Calculated properties

With r²SCAN, we obtain for a statistically disordered mixed crystal of ZnGe$_{0.625}$Si$_{0.375}$P$_2$ (I-42d) a ΔE$_f$ of -0.33 eV atom⁻¹.
With r2SCAN+rVV10, we obtain for Pt3RhSe8 (R-3m) a ΔE$_f$ of -0.42 eV atom⁻¹.
With r²SCAN, we obtain for SrGa2O4 (P21/c) a ΔE$_f$ of -2.46 eV atom⁻¹.
Calculations on B2 TiRu (Pm-3m) with r²SCAN yield a ΔE$_f$ of -0.84 eV atom⁻¹. In the lab, it shows a formation enthalpy of -154 kJ/mol (calorimetry).
Calculations on lutetium nickelate perovskite (P2$_1$/c) with r2SCAN+U yield a ΔE$_f$ of -2.48 eV atom⁻¹.
Calculations on a statistically disordered mixed crystal of Y$_{0.25}$Ca$_{0.75}$TiO$_3$ (Pnma) with r2SCAN+U yield a ΔE$_f$ of -3.49 eV atom⁻¹.
With r2SCAN+rVV10, we obtain for AlTeSe$_4$ (P2/m) a ΔE$_f$ of -0.34 eV atom⁻¹.
With r2SCAN+U, we obtain for a statistically disordered mixed crystal of Lu$_{0.25}$Y$_{0.75}$VO$_3$ (Pnma) a ΔE$_f$ of -3.28 eV atom⁻¹.
Calculations on SeOF (P1) with r2SCAN+rVV10 yield a ΔE$_f$ of -1.02 eV atom⁻¹.
With r2SCAN+rVV10, we obtain for rhodium vanadium telluride (RhVTe$_4$) (Cm) a ΔE$_f$ of -0.44 eV atom⁻¹.
Calculations on Ni$_2$TaTeSe (Pnma) with r2SCAN+rVV10 yield a ΔE$_f$ of -0.51 eV atom⁻¹.
Calculations on In$_3$AsSe$_6$ (P-1) with r2SCAN+rVV10 yield a ΔE$_f$ of -0.51 eV atom⁻¹.